{"formula": "Al5N2PAs2", "sg": "R3m", "case": "under 2 GPa", "xc": "N12", "calculated band gap [eV]": 0.0}
{"formula": "ZrSe3", "sg": "P21/m", "xc": "HSE06+D3(BJ)", "volume [Å³/atom]": 22, "experiment": "volume 23.74 Å³/atom (diffraction)"}
{"formula": "Ag2GeTe2S", "sg": "Cmc21", "case": "under 2 GPa", "xc": "PET-OMat-S+D3(BJ) (machine-learned potential)", "remark": "without LO-TO splitting", "highest zone-center phonon frequency [cm-1]": 335}
{"formula": "InGa5P6", "sg": "P31m", "xc": "r2SCAN meta-GGA", "mean electron effective mass [m_e]": 0.18}